First-principles data

| formula | symmetry | theory | remark | result | lab value |
|---|---|---|---|---|---|
| ordered K0.25Rb0.75LiTe | I4mm, no. 107 | HISS | - | electron effective mass 0.26 m_e | - |
| Ni3CuSn3 | Cm, no. 8 | TM | - | density of states within about 0.2 eV of the Fermi level 0.532 states/eV per atom | - |
| GaB4AsSb4 | Cm, no. 8 | MACE-MPA-0 (machine-learned potential) | - | elastic Debye temperature 325.6 K | - |
| tantalum diselenide | Fmm2, no. 42 | rVV10 | - | volume 23.1 Å³/atom | TaSe2 (P63/mmc): volume = 21.58 Å³/atom (diffraction) |
| TiSn3S6Se2 | R-3m | r2SCAN+rVV10 | - | computed smallest direct gap 0.685 eV | - |
| NaS | Cmce | r2SCAN meta-GGA | doubtful: it relaxed to a cell whose proportions differ from the given one's by over 8% | volume 22.2 Å³/atom | NaS (R-3m): volume = 26.23 Å³/atom (diffraction) |
| CoAl2Si2 | C2/m | r2SCAN+rVV10 | - | density of states within about 0.2 eV of the Fermi level 0.270 states/eV per atom | - |
| chalcopyrite copper aluminum disulfide | - | DD-PBE0 | - | onset of strong absorption (10 per μm) 4.055 eV; reflectance at 589 nm 18.20 %; refractive index at 589 nm 2.488; extinction coefficient at 589 nm 0.000; refractive index at 193 nm 2.331; extinction coefficient at 193 nm 1.029 | refractive index = 2.4 (chalcopyrite) |